Compound; Symmetry; Case; Method; Remark; Result; expt.
ordered In0.25Al0.75N; Amm2, no. 38; +1.5% biaxial strain in the (001) plane; r²SCAN+D3(BJ); -; calculated band gap 2.43 eV; -
Rb4Li2BiSb; Amm2; -1.5% uniaxial strain along [001]; DFT-HSE06; without LO-TO splitting; highest zone-center phonon frequency 432 cm-1; -
MnMgTeO6; P312, no. 149; -; mBEEF; not the ground state; volume 10.8 Å³/atom; -
potassium sodium gold antimonide (KNa2Au3Sb2); R-3m, no. 166; -; SG4; -; calculated band gap 0.00 eV; -
B2 ZnY; -; at 0.5 GPa; DFT-r2SCAN; -; volume 22.4 Å³/atom; ZnY (Pm-3m) at ambient pressure: volume = 22.90 Å³/atom (diffraction)
B19 PtTi; -; +1.5% uniaxial strain along [001]; MEAM (force field); without LO-TO splitting; highest zone-center phonon frequency 303 cm-1; -
Ca2PtO4; Pbam; -; DFT-HSE06; without LO-TO splitting; highest zone-center phonon frequency 629 cm-1; -
Hf4AuGaN2; P-6m2; -; DFT-PBEsol; -; bulk modulus 179 GPa; -